Computed values

GeSi3 (P3m1), +3% biaxial strain in the (0001) plane
functional: GFN1-xTB (tight binding)
hole mass (harmonic mean over directions): 0.318 m_e
energy relative to the unstrained cell: 20.38 meV/atom
mean in-plane stress, positive in tension: 4.508 GPa

hexagonal Mo1 N2 Zr1 (P-6m2)
functional: PBE
volume: 11 Å³ per atom

tetragonal Cr1 F6 Rb3 (I4/mmm)
functional: MACE-MPA-0 (machine-learned potential)
lowest optical phonon at the zone centre (negative if imaginary): -101.5 cm⁻¹

Sc2Te3, sheet, -2% uniaxial strain along a shortest lattice vector
functional: PBE
remark: doubtful
mean electron mass: 0.45 electron masses

tetragonal Mn1 Ni1 (P4/mmm), -0.75% uniaxial strain parallel to [001]
functional: PBE
remark: doubtful
density of states within about 0.4 eV of the Fermi level: 0.924 states/eV per atom

rhombohedral Mo1 N7 Nb6 (R-3m)
functional: PET-OMat-S (machine-learned potential)
lowest optical phonon at the zone centre (negative if imaginary): -124.4 cm⁻¹

trigonal Cu1 O4 Rb1 V1 (P31c)
functional: r²SCAN
largest spin moment on one atom: 0.640 μB

tetragonal Ge1 Te4 Y2 (I-4m2)
functional: r²SCAN
density: 5.547 g/cm³
mean distance to the nearest neighbour: 3.040 Å
lattice constant a: 6.131 Å
lattice constant c: 12.12 Å
mean distance from the Y site to its 6 nearest neighbours: 3.063 Å

cubic Cl3 Hg1 K1 (Pm-3m)
functional: PBE
energy of formation: -1.1 eV per atom
experiment: Cl3 Hg1 K1 (phase not stated): formation enthalpy -671.1 kJ/mol

Ti3NbO8 (P-4m2)
functional: PBEsol
energy of formation: -2.9 eV per atom

orthorhombic ordered Mg0.25Zn0.75O (Pmm2), -1.6% uniaxial strain parallel to [100]
functional: HSE06
theoretical band gap: 2.8 eV
experiment: Mg0.25Zn0.75O (alloy, wurtzite, P63mc): band gap 3.8 eV (film, 300 K, optical absorption)

orthorhombic ordered Ta1.5Nb0.5O5 (Amm2), biaxially strained by +1.6% in the (001) plane
functional: PBE0@PBE
theoretical smallest direct gap: 5.157 eV

tetragonal Hf1 O2 S1 Sn1 (P4/mmm), 6 GPa
functional: PBE
volume: 17 Å³ per atom

trigonal Ge1 Pb2 Se3 (P-3m1), +1% (10-10) biaxial strain, out-of-plane dimension fixed
functional: MACE-MPA-0 (machine-learned potential)
energy relative to the unstrained cell: 1.913 meV/atom
mean in-plane stress, positive in tension: 1.090 GPa

monoclinic Ge2 Hf1 N4 (Pm)
functional: PBEsol
remark: doubtful
hole mass (harmonic mean over directions): 1.924 m_e

beta-Sn3N4
functional: HSE06@PBE
theoretical smallest direct gap: 1.306 eV
experiment: Sn3N4 (Fd-3m): band gap 1.6 eV (powder, soft X-ray absorption and emission spectroscopy)

orthorhombic Bi1 In1 O4 (Cmcm)
functional: LDA
theoretical band gap: 0.0 eV

hexagonal Mo1 S1 Se1 (P-6m2)
functional: GFN1-xTB (tight binding)
remark: doubtful: it relaxed to a cell whose proportions differ from the given one's by over 8%
volume: 19 Å³ per atom

monoclinic Mo3 S5 Ta1 Te3 (Pm), biaxially strained by -1.2% in the (001) plane
functional: optB88-vdW
theoretical band gap: 0.0 eV

trigonal ordered Mg0.125Hg0.125Zn0.75S (P3m1)
functional: PBE
theoretical band gap: 1.2 eV

cubic Ge1 S1 (F-43m)
functional: PET-OMAD-S (machine-learned potential)
remark: doubtful: it includes the strain energy of another functional's geometry
energy relative to the rocksalt structure: 331.9 meV/atom

Ti2MnRu (P4/mmm)
functional: LDA
energy of formation: -0.5 eV per atom

trigonal Mg1 S3 Zn2 (P3m1)
functional: PBE0
theoretical band gap: 4.5 eV

Ag5PS4Cl2 (Amm2), +3.38% shear strain between [001] and [100]
functional: r²SCAN
energy relative to the unstrained cell: 0.840 meV/atom
shear stress: 0.372 GPa